Simulation summary

formula; symmetry; system; theory; result; measured
Ge2SbGaTe5; P3m1; -; rev-vdW-DF2; "unit cell dimension a 4.200 angstrom; c lattice constant 16.73 angstrom; calculated density 6.336 g/cm^3; nearest-neighbor distance averaged over all atoms 2.929 angstrom"; -
W2Mo; P-3m1; +1.5% (0001) biaxial strain; DFT-PBEsol; "unit cell dimension a 4.520 angstrom; c lattice constant 2.694 angstrom; calculated density 16.15 g/cm^3; nearest-neighbor distance averaged over all atoms 2.694 angstrom; shortest bond length from W to its first coordination sphere 2.694 angstrom; maximum first-shell W–neighbour separation r_max 2.764 angstrom"; -
orthorhombic lead dichloride; -; +1.6% strain applied along the [100] axis; DFT-PBEsol; "unit cell dimension a 7.667 angstrom; lattice parameter b 4.454 angstrom; c lattice constant 9.059 angstrom; calculated density 5.971 g/cm^3; nearest-neighbor distance averaged over all atoms 2.843 angstrom; shortest bond length from Cl to its first coordination sphere 2.826 angstrom"; "PbCl2 (Pnma): a = 7.608, b = 4.525, c = 9.03 Å (on the paper's own axes); unstrained PbCl2 (cotunnite, Pnma): density = 5.85 g/cm³"
W2MoReTe8; Pm; under 4 GPa; PBE+D3(BJ); "unit cell dimension a 6.239 angstrom; lattice parameter b 3.413 angstrom; c lattice constant 12.98 angstrom; calculated density 10.08 g/cm^3; nearest-neighbor distance averaged over all atoms 2.701 angstrom; shortest bond length from Re to its first coordination sphere 2.661 angstrom"; -
Sr5CoSn3O12; Cm; -; PBE+U; "unit cell dimension a 10.24 angstrom; lattice parameter b 17.63 angstrom; c lattice constant 3.441 angstrom; cell angle beta (conventional cell) 90.00 deg"; -
Ru3Co2Ga5; R-3m; +3% (0001) biaxial strain; DFT-PBE; "unit cell dimension a 4.325 angstrom; c lattice constant 25.35 angstrom; calculated density 9.338 g/cm^3; nearest-neighbor distance averaged over all atoms 2.486 angstrom; shortest bond length from Co to its first coordination sphere 2.445 angstrom; maximum first-shell Co–neighbour separation r_max 3.001 angstrom"; -
tetragonal hafnium dioxide; -; -1% strain applied along the [001] axis; DFT-PBEsol; "unit cell dimension a 3.569 angstrom; c lattice constant 5.093 angstrom; calculated density 10.78 g/cm^3; nearest-neighbor distance averaged over all atoms 2.071 angstrom; shortest bond length from Hf to its first coordination sphere 2.071 angstrom; maximum first-shell Hf–neighbour separation r_max 2.071 angstrom"; unstrained HfO2 (phase not stated): density = 10.2 g/cm³
HfZrN2; C2/m; -3.6% strain applied along the [010] axis; DFT-PBE; "unit cell dimension a 10.33 angstrom; lattice parameter b 3.267 angstrom; c lattice constant 5.656 angstrom; calculated density 10.52 g/cm^3; nearest-neighbor distance averaged over all atoms 2.241 angstrom; shortest bond length from Zr to its first coordination sphere 2.259 angstrom"; -
Sr2ZrRuO6; I4/m; -; DFT (LDA); "unit cell dimension a 5.586 angstrom; c lattice constant 8.016 angstrom; calculated density 6.155 g/cm^3; nearest-neighbor distance averaged over all atoms 2.092 angstrom"; -
WTi3Si3Ge; Pm; -; DFT (r2SCAN); "unit cell dimension a 4.893 angstrom; lattice parameter b 3.018 angstrom; c lattice constant 8.146 angstrom; calculated density 6.686 g/cm^3; nearest-neighbor distance averaged over all atoms 2.616 angstrom; cell angle beta (conventional cell) 90.16 deg"; -
ScCr2Si2; P2/c; -; DFT-PBE; "unit cell dimension a 5.040 angstrom; lattice parameter b 7.641 angstrom; c lattice constant 7.449 angstrom; cell angle beta (conventional cell) 90.10 deg"; -
CdZnSSe; P3m1; -; DFT-PBE; "unit cell dimension a 4.107 angstrom; c lattice constant 13.60 angstrom; calculated density 4.827 g/cm^3; nearest-neighbor distance averaged over all atoms 2.502 angstrom"; -